Calculated properties

- La2CoSi in P63/mmc: DFT-r2SCAN largest atomic moment 0.81 μB, magnetisation 0.08 T, size of the spin polarisation at Fermi level 21 %, lead of parallel spins over the best other order 19 meV per magnetic atom
- KSn30TcSe32 in P1: r2SCAN+rVV10 largest atomic moment 2.64 μB, magnetisation 0.00 T, lead of parallel spins over the best other order -5 meV per magnetic atom
- CsAgUSe3 in Cmcm: r2SCAN+rVV10 (remark: the magnetic order is undecided) largest atomic moment 2.00 μB, magnetisation 0.13 T
- RbCr3O5 in P21/m: DFT-r2SCAN largest atomic moment 2.39 μB, magnetisation 0.00 T, lead of parallel spins over the best other order -66 meV per magnetic atom
- MnAs2 in Pnnm: DFT-r2SCAN largest atomic moment 3.28 μB, magnetisation 0.00 T, size of the spin polarisation at Fermi level 0.00 %, lead of parallel spins over the best other order -32.4 meV per magnetic atom
- Fe2CoPb in Cmcm: DFT-r2SCAN largest atomic moment 2.93 μB, magnetisation 1.45 T, size of the spin polarisation at Fermi level 24 %, lead of parallel spins over the best other order 45 meV per magnetic atom
- Mn6Ti8O25 in Pm-3m: r2SCAN+rVV10 largest atomic moment 3.14 μB, magnetisation 0.00 T
- Hf26Fe in I23: DFT-r2SCAN (remark: the magnetic order is undecided) largest atomic moment 0.06 μB, magnetisation 0.00 T, size of the spin polarisation at Fermi level 0.00 %, lead of parallel spins over the best other order 0.0 meV per magnetic atom
- Er6MnAl5O18 in P-1: DFT-r2SCAN (remark: 4f moments left out; the magnetic order is undecided) largest atomic moment 3.23 μB, magnetisation 0.15 T, lead of parallel spins over the best other order 0.0 meV per magnetic atom
- TiTaPd6 in P63/mmc: DFT-r2SCAN largest atomic moment 0.31 μB, magnetisation 0.03 T, size of the spin polarisation at Fermi level 11 %, lead of parallel spins over the best other order 5.7 meV per magnetic atom
- Ni4In2RhRuO12 in P1: DFT-r2SCAN largest atomic moment 1.40 μB, magnetisation 0.17 T, size of the spin polarisation at Fermi level 100 %, lead of parallel spins over the best other order -76 meV per magnetic atom
- NiTi(PO4)2 in R3: r2SCAN+U largest atomic moment 1.76 μB, magnetisation 0.00 T, lead of parallel spins over the best other order -2 meV per magnetic atom
- Na2LaNiGa2Al19O35 in P-1: DFT-r2SCAN largest atomic moment 1.62 μB, magnetisation 0.00 T, lead of parallel spins over the best other order -2.2 meV per magnetic atom
- Sr8Ca7CrO16 in P-1: r2SCAN0 (remark: the magnetic order is undecided) largest atomic moment 3.29 μB, magnetisation 0.10 T, lead of parallel spins over the best other order 0.0 meV per magnetic atom
- PtVO4 in I41md: DFT-r2SCAN largest atomic moment 0.83 μB, magnetisation 0.00 T, lead of parallel spins over the best other order -6 meV per magnetic atom
- Ni14GaSb in P4/mmm: DFT-r2SCAN (remark: the magnetic order is undecided) largest atomic moment 0.96 μB, magnetisation 0.51 T, size of the spin polarisation at Fermi level 76 %, lead of parallel spins over the best other order 1 meV per magnetic atom
- LiNbO3-type FeScO3 in R3c: DFT-PBEsol (remark: the magnetic order is undecided) largest atomic moment 3.37 μB, magnetisation 0.00 T; vs expt.: ordered moment = 3.71 μB (for Fe, 5 K, neutron powder diffraction)
- Ag7CmTiV7O8F32 in P1: DFT-r2SCAN (remark: the magnetic order is undecided) largest atomic moment 6.36 μB, magnetisation 0.12 T, lead of parallel spins over the best other order 0.0 meV per magnetic atom
- LuScC in R-3m: DFT-r2SCAN (remark: the magnetic order is undecided) largest atomic moment 0.02 μB, magnetisation 0.02 T, size of the spin polarisation at Fermi level 46 %
- Sc3Hf6Ti3AsTe23 in P31m: DFT-r2SCAN (remark: the magnetic order is undecided) largest atomic moment 0.42 μB, magnetisation 0.00 T, size of the spin polarisation at Fermi level 0.00 %, lead of parallel spins over the best other order -2 meV per magnetic atom
- C40 VSi2 in P6222: DFT-r2SCAN (remark: the magnetic order is undecided) largest atomic moment 0.18 μB, magnetisation 0.06 T, size of the spin polarisation at Fermi level 16 %, lead of parallel spins over the best other order 1 meV per magnetic atom
- A15 Ti3Ir: DFT-r2SCAN largest atomic moment 0.34 μB, magnetisation 0.07 T, size of the spin polarisation at Fermi level 1 %, lead of parallel spins over the best other order -4 meV per magnetic atom
- Ag16FeAl7B8O32 in P1: DFT-r2SCAN (remark: the magnetic order is undecided) largest atomic moment 3.31 μB, magnetisation 0.05 T, lead of parallel spins over the best other order -3 meV per magnetic atom
- Co2FeGa in Fm-3m: DFT-r2SCAN largest atomic moment 2.95 μB, magnetisation 1.32 T, size of the spin polarisation at Fermi level 6 %, lead of parallel spins over the best other order 149 meV per magnetic atom; vs expt.: saturation moment per atom = 1.29 μB